First-principles data

Compound; Space group; Case; Functional; Remark; Transverse acoustic velocity vT in polycrystalline form [km s⁻¹]; Debye temperature from elastic wave velocities [K]; experiment
AuSbO2; P2_1/m; -; r2SCAN; -; 1.282; 168.8; -
Sn2GeSi7; Imm2; -; r2SCAN; -; 3.854; 446.9; -
Cd2SnSiAs4; I-4; -; PET-OMAD-S (machine-learned potential); -; 2.187; 246.3; -
Sc2Ni8AlIn; Immm; -; HSE06; -; 2.963; 412.2; -
Lu2Sc4TaO12; P1; -; PBEsol; -; 3.230; 474.3; -
hcp Pb; -; started as C2/m; LDA; -; 1.085; 118.7; Pb (Fm-3m): transverse speed of sound = 700 m/s (rolled), Debye temperature = 105 K (compiled low-temperature limit)
MgMoTeO6; P312; -; PBEsol; doubtful; 2.810; 412.0; -
Hf3Sc5In; Imm2; -; MACE-MPA-0 (machine-learned potential); -; 2.383; 277.6; -
KInMoWO8; P3m1; -; PET-OMat-S (machine-learned potential); -; 2.046; 254.3; -
FrRbKH3; C2/m; -; PET-MAD-S 1.6 (machine-learned potential); -; 1.655; 179.3; -
Ba5CaGa2O2; I4/mmm; -; PBEsol; -; 1.994; 215.1; -
Ba3Pt2AuAs3; R32; -; PBEsol; -; 1.842; 207.8; -
Pb3SnSe2S2; C2/m; -; LDA; -; 2.119; 238.7; -
Sr2Ni2Ru2SiGe3; C2; -; PET-OMat-S (machine-learned potential); -; 2.707; 337.6; -
CsZnInBr4Cl2; C2; -; PBEsol; -; 1.260; 129.5; -
MgZn2CdTe2Se2; Pm; -; PBEsol; -; 1.901; 210.0; -
LiCuIn2Te2Se2; Fmm2; -; PBE0-1/3; -; 1.891; 206.8; -
V3Re2WP6; P-31m; -; SevenNet-l3i5 (machine-learned potential); -; 2.995; 420.4; -
Cu2AlGaSe2Te2; C2; -; LDA; -; 2.311; 268.0; -
HfV2Pd2; Cmcm; -; MACE-MPA-0 (machine-learned potential); -; 1.918; 257.2; -
Li2TlRhO4; P2/m; -; HSE06; -; 2.224; 339.1; -
CrCu3TeSe3; R3m; -; MACE-MPA-0 (machine-learned potential); -; 1.685; 192.9; -
GaAl2B2N5; Imm2; -; PBEsol; -; 6.218; 1001; -
Mg3HgSSe3; Amm2; -; PBEsol; -; 1.869; 211.9; -
KCuS; Cmcm; -; PBEsol; -; 2.879; 344.8; -
CdPbSe2; C2/m; -; PBEsol; -; 1.801; 204.4; -
Ga4AlP2BiSb2; Cm; -; PET-MAD-S 1.6 (machine-learned potential); -; 2.581; 289.0; -
Cd2HgZnSe3S; Pmm2; -; Stillinger-Weber (force field); -; 2.205; 248.2; -
Cr2Ni5Pt; I4/mmm; -; MACE-MPA-0 (machine-learned potential); -; 3.262; 470.9; -
Zr2VIn3; R-3m; -; HSE06; -; 3.026; 360.6; -
NiPtCu8; P4/m; -; EAM (force field); -; 2.355; 346.4; -
MgCd3Se3S; R3m; -; MACE-MPA-0 (machine-learned potential); -; 1.771; 194.2; -